Crystal & Symmetry & Theory & Volume per atom [Å³/atom] & measured \\
\hline
NaLiNi$_{2}$Ga$_{3}$ & R3m, No. 160 & r2SCAN meta-GGA & 15.3 & - \\
KNaCaNbAs$_{3}$ & Pnma, No. 62 & r2SCAN meta-GGA & 26.9 & - \\
Ge$_{2}$SiO$_{6}$ & P2$_{1}$/c, No. 14 & r2SCAN meta-GGA & 8.8 & - \\
CsSc3Ru2Sn & P4/nmm & r2SCAN meta-GGA & 25.1 & - \\
tetragonal arsenic(V) oxide & - & r2SCAN meta-GGA & 12.3 & As2O5 (P212121): volume 12.07 Å³/atom (diffraction) \\
Ca$_{2}$ZnGa & P2$_{1}$/m, No. 11 & r2SCAN meta-GGA & 25.9 & - \\
Mg2Zn3TeS4 & P1 & r2SCAN meta-GGA & 22.5 & - \\
RbNa$_{2}$VO$_{4}$ & I$\bar{4}$2m, No. 121 & r2SCAN meta-GGA & 15.6 & - \\
RuAl$_{2}$ & P6$_{2}$22, No. 180 & r2SCAN meta-GGA & 13.8 & - \\
Li$_{2}$SrCaMgSiN$_{4}$ & P2$_{1}$/m, No. 11 & HSEsol & 11.8 & - \\
LaY$_{3}$Hf$_{2}$Ta$_{2}$N$_{10}$ & Pm, No. 6 & r2SCAN meta-GGA & 13.2 & - \\
NiPt$_{7}$ & Fm$\bar{3}$m, No. 225 & r2SCAN meta-GGA & 14.9 & - \\
Ca$_{11}$PbO$_{12}$ & P$\bar{3}$m1, No. 164 & HSE06 hybrid DFT & 14.2 & - \\
SrCa2PSI & P3m1 & r2SCANh & 29.4 & - \\
Ti$_{3}$In$_{2}$N & R3m, No. 160 & r2SCAN meta-GGA & 16.5 & - \\
YBi$_{4}$ & R$\bar{3}$m, No. 166 & r2SCAN meta-GGA & 33.7 & - \\